- SiC in Pnnm, no. 58, at 3 GPa: r²SCAN50 calculated minimum direct band gap 5.343 eV; vs experiment: SiC (cubic, F-43m) at ambient pressure: smallest direct gap 6.0 eV (300 K)
- TiPd5Si4 in P4/mmm, no. 123, on the lattice of TiRu5Si4: hybrid DFT (HSE06) calculated energy gap 0.00 eV
- LaRuGe2 in R-3m, no. 166: PET-OMat-S (machine-learned potential) lowest zone-center optical phonon frequency (negative if imaginary) 117.2 cm⁻¹
- CuAuSn in I4/mmm, no. 139, +1% biaxial strain in the (001) plane: PET-OMAD-S (machine-learned potential) strain energy 1.386 meV atom⁻¹, mean biaxial stress (tension positive) 1.195 GPa
- zinc-blende GaAs in F-43m: optPBE-vdW calculated energy gap 0.00 eV; vs experiment: band gap 1.42 eV (zincblende, 300 K, spectroscopic ellipsometry)
- CoNi3Mn2 in P3m1, no. 156: DFT (PBEsol) ΔE_f 0.01 eV per atom
- RbGeSbBr6 in P312, no. 149, +2% uniaxial strain along [0001]: hybrid DFT (HSE06) calculated energy gap 3.44 eV
- alpha-PbO2-type SnO2 in Pbcn, no. 60, +5.4% shear strain between [010] and [100]: DFT-LDA calculated energy gap 1.23 eV; vs experiment: SnO2 (Pbcn): band gap 3.74 eV (film, optical transmission)